Simulation summary

Formula & Symmetry & Theory & Computed VBM–CBM gap [eV] & observed \\
\hline
In5P2As3 & Imm2 & optB88-vdW & 0.0 & In5P2As3 (alloy, F-43m): band gap 0.79 eV (film, 77 K, photoluminescence) \\
SeS2 & C2 & PBE+D3(BJ) & 1.4 & - \\